* Na2ZnBr4 (Cmmm), +1% biaxial strain in the (001) plane: HSE06 atomic volume 29.1 Å³ per atom; vs expt.: unstrained Na2ZnBr4 (Pnma): volume 29.81 Å³/atom (diffraction)